Simulation summary

PET-OMAD-S (machine-learned potential) run on magnesium orthogermanate (Mg2GeO4) (No. 227), uniaxial strain ∥ [001]: +2.4% finished: V/N = 10.2 Å^3/atom; vs lab value: unstrained Mg2GeO4 (Fd-3m): volume 10.01 Å³/atom (diffraction)
DFT-PBEsol run on Ca4ZnSe5 (No. 119) finished: effective mass of electrons = 0.28 mₑ
r²SCAN+rVV10 run on KRbCrH5 (No. 47) (remark: not the ground state) finished: theoretical E_gap = 1.95 eV
PET-OMAD-S (machine-learned potential) run on MoSi2-type Ti2Pd (No. 139) finished: shear modulus (VRH average) = 48.84 GPa, modulus of elasticity (Hill average) = 131.0 GPa, stiffness matrix element C11 = 196.9 GPa, stiffness matrix element C12 = 110.2 GPa, stiffness matrix element C13 = 124.9 GPa, stiffness matrix element C33 = 141.1 GPa
DFT-HSE06 run on Mg5Se2Te3 (I-4m2), +1.6% uniaxial strain along [001] finished: theoretical lowest direct band-gap energy E_dir = 2.986 eV
DFT-PBEsol run on Be2Cd2Se3S (No. 8) finished: reciprocal of the direction-averaged inverse hole effective mass = 0.346 mₑ, shear modulus (VRH average) = 28.97 GPa, modulus of elasticity (Hill average) = 75.76 GPa, ν_VRH = 0.307, longitudinal wave velocity of the polycrystalline aggregate = 4.536 km/s
EAM (force field) run on TaTi3Co2 (No. 42) (remark: doubtful: it relaxed to a cell whose proportions differ from the given one's by over 8%) finished: V/N = 15.6 Å^3/atom
DFT-HSE06 run on Bi3Sb2Se (No. 164) finished: electronic DOS in a window of about ±0.2 eV centered on the Fermi energy = 0.548 states/eV per atom
M06-SX run on Li2CdSnBr6 (No. 146), ε_biax = +0.75% in the (10-10) plane finished: theoretical E_gap = 3.63 eV
PET-OMat-S (machine-learned potential) run on Na2CuNbS4 (No. 121) finished: lowest optical-branch frequency at the BZ center (negative for an imaginary mode) = 76.22 cm^-1
vdW-DF3-opt1 run on PdNiSn4 (No. 123), at a pressure of 6 GPa finished: V/N = 20.0 Å^3/atom
DFT-PBEsol run on SrMoO4 (R-3m), on the lattice of SrUO4 (remark: doubtful: two programs disagree under PBEsol; without LO-TO splitting) finished: top zone-centre optical mode = 744 cm^-1; vs lab value: unstrained SrMoO4 (I41/a): highest zone-centre phonon 887 cm⁻¹ (powder, Raman)
HISS run on CdZn3TeSe3 (No. 6) finished: lowest optical-branch frequency at the BZ center (negative for an imaginary mode) = 49.73 cm^-1
DFT-PBEsol run on Sr2NbO4 (No. 139) finished: electronic DOS in a window of about ±0.2 eV centered on the Fermi energy = 0.399 states/eV per atom
MACE-MPA-0 (machine-learned potential) run on Mo2PtAu (No. 65) finished: V/N = 16.0 Å^3/atom
GFN1-xTB (tight binding) run on CuAu-ordered Ga0.5Al0.5As, ε_biax = -2.25% in the (100) plane finished: V/N = 22.2 Å^3/atom